DFT results

| Formula | Space group | Case | Theory | Result | experimental value |
|---|---|---|---|---|---|
| Bi2Se3 (dibismuth triselenide) | R-3m | - | HSE06+D3 | calculated minimum direct band gap 0.58 eV; calculated band gap in the presence of spin-orbit coupling 0.24 eV; ρ_calc 7.98 g/cc; formation energy with respect to competing phases -63 meV atom⁻¹ | band gap 0.29 eV, band gap 0.35 eV (rhombohedral alpha), density 7.51 g/cm³ (tetradymite) |
| MnAl2Si | P63/mmc | (20-23) surface | r2SCAN | E_surf 1.6 J m-2 | - |